Computed values

Calculations on ZrGeSi₂O₈ (P2/m, monoclinic) (+2% biaxial strain in (100), no Poisson relaxation) with PBE0@PBE yield a computed band gap of 4.14 eV.

With r2SCAN+D3(BJ), we obtain for WMoSe₂Te₂ (P6̄m2, hexagonal) (+1.5% biaxial strain in (0001), no Poisson relaxation) a mean distance to the nearest neighbour of 2.639 Å, a shortest distance from Se to its first shell of neighbours of 2.567 Å and a longest distance from Se to its first shell of neighbours of 2.567 Å.

Experimentally, ScGa3 (Pm-3m) has a volume of 17.17 Å³/atom (diffraction). Calculations on AuCu3-type ScGa₃ with DFT-PBEsol yield a volume of 16.7 Å³ per atom.

Calculations on FeNbS₄ (P6̄m2, hexagonal) with PBE+D3(BJ) yield a net magnetic moment of 0.24 μB per atom.

With DFT-PBEsol, we obtain for CoGe (R3̄m, rhombohedral) (biaxially strained by -0.5% in the (112̄0) plane) a volume of 12.3 Å³ per atom.

Calculations on WAlCrN3 (R32) with SevenNet-l3i5 (machine-learned potential) yield a formation energy of -0.49 eV per atom.

With HSEsol, we obtain for a sheet of MoS2 an ionization potential of 6.43 eV.

In experiments on SiO2 (amorphous) at ambient pressure, the electronic permittivity is 2.25. With DFT-PBEsol, we obtain for β-cristobalite SiO₂ (I4̄2d, tetragonal) (under 7.5 GPa pressure) a mean electronic relative permittivity of 2.528.

Calculations on MoSn₃S₈ (R3̄m, rhombohedral) (biaxially strained by +1.2% in the (0001) plane) with PET-MAD-S 1.6 (machine-learned potential) yield a volume of 24.1 Å³ per atom.

Calculations on SrRuNO₂ (P4/mmm, tetragonal) with AM05 yield a net magnetic moment of 0.00 μB per atom.

With PBE+D3(BJ), we obtain for WMo₃S₆Se₂ (Pm, monoclinic) (ε_[010] = -0.5%, uniaxial) a volume of 17.9 Å³ per atom.

Calculations on MnFeAs (P6̄2m, hexagonal) (+1.5% biaxial strain in (101̄0), no Poisson relaxation) with DFT-PBE yield a net magnetic moment of 1.50 μB per atom.